Simulation summary

CdAs$_{2}$O$_{6}$ [No. 162] | DFT-PBEsol | atomic volume 11.2 A^3/atom; vs measured: volume 10.91 Å³/atom (293 K, diffraction)
half-Heusler CoTiSb, -1.2% (001) biaxial strain | DFT-PBEsol | calculated density 7.837 g/cm3 | mean distance to the closest neighbouring atom 2.506 Å | shortest center-to-vertex distance in the Sb coordination polyhedron 2.506 Å | first-shell Sb bond distance (max.) 2.506 Å | strain perpendicular to the (001) plane 0.804 %